Sr2TiRuO6 [P4/mmm], +3.6% biaxial strain in the (100) plane, other dimensions held by PBEsol -> net spin moment 0.06 μB/atom
Ag2I3 [R-3c] by GFN1-xTB (tight binding) -> softest optical mode frequency at q = 0 (negative if unstable) -42.53 cm⁻¹
orthorhombic MgSnSiO5 [#38], +2.4% strain along the [001] axis, no transverse cell relaxation by PET-MAD-S 1.6 (machine-learned potential) -> strain-induced change in total energy 6.243 meV atom⁻¹, uniaxial stress (+ tensile, − compressive) 7.335 GPa
WMoTe4, freestanding sheet, under an in-plane biaxial strain of -1% by PET-OMat-S (machine-learned potential) -> strain-induced change in total energy 2.438 meV atom⁻¹, average in-plane stress σ2D (+ tensile, − compressive) -1.103 N/m
rhombohedral bismuth antimonide [#160] by PBE -> volume per atom 34.7 Å^3/atom
rock-salt nickel monoxide by LDA (remark: doubtful) -> bulk elastic modulus 256 GPa [experimental value: bulk modulus = 189 GPa]
trigonal HfSi4C5 [#156] by optB88-vdW -> hole conductivity effective mass (directional harmonic mean) 0.727 m₀
HfSiO4 [Cmmm], at 3 GPa by r2SCAN -> conduction-band effective mass 0.57 m₀
BaCd2CSe [P3m1], +2% biaxial strain in the (0001) plane, other dimensions held by PBE -> average distance from each atom to its closest neighbor 2.624 Å, shortest Se nearest-neighbour distance 2.883 Å, largest Se–ligand distance in the first coordination shell 2.883 Å
cubic BZO [#221], starting from the Amm2 structure by r2SCAN -> relative total energy (Pm-3m phase taken as zero) 0.00 meV atom⁻¹
rhombohedral LuGa2AlO6 [#146] by SevenNet-l3i5+D3(BJ) (machine-learned potential) -> volume per atom 10.3 Å^3/atom
orthorhombic AlBNP [#38] by r2SCAN+rVV10 -> lattice parameter a 6.915 Å, b-axis length 3.146 Å, unit-cell edge length c 16.82 Å, calculated density 2.254 g cm⁻³, average distance from each atom to its closest neighbor 1.765 Å
tetragonal Sr2TiSnO6 [#123], 2 GPa by WC -> volume per atom 12.6 Å^3/atom
tetragonal WMoO6 [#99], 1.5 GPa by MACE-MPA-0 (machine-learned potential) -> softest optical mode frequency at q = 0 (negative if unstable) -101.4 cm⁻¹
Pb2ZrTiO6 [P4/mmm] by mBJ -> calculated minimum vertical band gap 2.287 eV
monoclinic AlNbO4 [C2/m], -4.5% biaxial strain in the (001) plane, other dimensions held by PBE -> average distance from each atom to its closest neighbor 1.811 Å, shortest Al nearest-neighbour distance 1.775 Å, largest Al–ligand distance in the first coordination shell 2.017 Å
monoclinic YSc2In3N6 [#12], +1.5% equibiaxial strain in (010) by revTPSS -> conduction-band effective mass 0.19 m₀
hexagonal Ti3MoS8 [#187], in the W3MoS8 lattice by vdW-DF-cx -> D(E) averaged from about 0.4 eV below to about 0.4 eV above EF 0.274 states/eV per atom
NbWTe3S, freestanding sheet by SCAN -> D(E) averaged from about 0.2 eV below to about 0.2 eV above EF 0.687 states/eV per atom
RuNiGeSi [P21], -0.5% uniaxial strain along [010] by PET-OMat-S (machine-learned potential) -> volume per atom 13.0 Å^3/atom
cubic Mo2AgTe4 [#227] by PBE -> calculated band gap Eg 0.00 eV
hexagonal GaB5N3Sb3 [#187] by LDA -> D(E) averaged from about 0.4 eV below to about 0.4 eV above EF 0.232 states/eV per atom
3C-gallium(III) phosphide by LDA -> calculated band gap Eg 1.45 eV [experimental value: band gap = 2.26 eV (300 K)]
Na5CoSO2 [P4/mmm], -1.5% biaxial strain in the (001) plane by PBE0 -> calculated band gap Eg 3.25 eV